Calculations on hexagonal LaGa2 intermetallic (P6/mmm) with SevenNet-0 (machine-learned potential) yield a Voigt–Reuss–Hill shear modulus of 17.57 GPa, an isotropic Young's modulus in the Voigt–Reuss–Hill (VRH) scheme of 48.41 GPa, a single-crystal elastic constant C11 of 100.8 GPa, a single-crystal elastic constant C12 of 68.85 GPa, a single-crystal elastic constant C13 of 49.16 GPa and a single-crystal elastic constant C33 of 75.03 GPa. With DFT-PBEsol, we obtain for Cd substituting for Cu in Sc4AgCu2Zn (R-3m) (1 in 8) an energy of substitution of -0.1 eV. With DFT-HSE06, we obtain for a neutral Ni vacancy in Ti2CoNi2Si10 (R-3m) (45-atom cell, from the pure elements) (remark: doubtful: it includes the strain energy of another functional's geometry) a formation energy E_f of 2.7 eV. Experimentally, bulk SrTe (Fm-3m) has a smallest direct gap of 3.6 eV (optical spectroscopy). With GW (G0W0 from r²SCAN), we obtain for a hexagonal strontium telluride(10-10) slab (P63/mmc) (8.0 Å film) a calculated minimum vertical band gap of 4.060 eV. With SCAN0, we obtain for monoclinic CdHg2SeTe2 (C2) a calculated largest energy gap near the Fermi level of 0.671 eV and a calculated energy gap between occupied and unoccupied states of 0.671 eV. Calculations on tetragonal TaNb2Al intermetallic (P4/mmm) with r²SCAN+rVV10 yield an electronic DOS in a window of about ±0.4 eV centered on the Fermi energy of 0.648 states/eV per atom. Calculations on a hexagonal Pd2AsTe(11-20) slab (P-6m2) (4.0 Å film) with HSEsol yield a calculated energy gap of 0.0 eV. Calculations on a hexagonal scandium chromium germanide ScCr6Ge6(10-11) slab (P6/mmm) (11.5 Å film) with DFT-r2SCAN (remark: doubtful: the cells may be in different spin or electronic states, so their differences needn't come from the stated change) yield an average nearest-neighbor distance of 2.471 Å, an extent of the slab's atomic coordinates along the surface normal of 10.49 Å and a shortest interatomic distance of 2.277 Å.